Benchmark for double perovskite Sr2InTaO6

### Band gap
| source | value | notes |
|---|---|---|
| DFT-r2SCAN | 4.79 eV | calculated |
| HSE06@PBE | 6.00 eV | calculated |
| DFT-HSE06 | 5.88 eV | calculated |
| GW (G₀W₀@r²SCAN) | 6.46 eV | calculated |
| DFT (LDA) | 3.96 eV | calculated |
| DFT-PBE | 3.94 eV | calculated |
| LAK | 5.04 eV | calculated |
| DFT-PBEsol | 4.09 eV | calculated |
| DD-r²SCANH with spin-orbit coupling | 6.92 eV | calculated |
| r²SCAN+rVV10 | 4.85 eV | calculated |
| experiment | 3.84 eV | powder, diffuse reflectance |

### Volume
| source | value | notes |
|---|---|---|
| DFT-PBE | 13.78 Å³/atom | calculated |
| DFT-PBEsol | 13.35 Å³/atom | calculated |
| MACE-MPA-0 (machine-learned potential) | 13.87 Å³/atom | calculated |
| DFT-r2SCAN | 13.42 Å³/atom | calculated |
| DFT-HSE06 | 13.38 Å³/atom | calculated |
| r²SCAN+rVV10 | 13.3 Å³/atom | calculated |
| experiment | 13.35 Å³/atom | diffraction |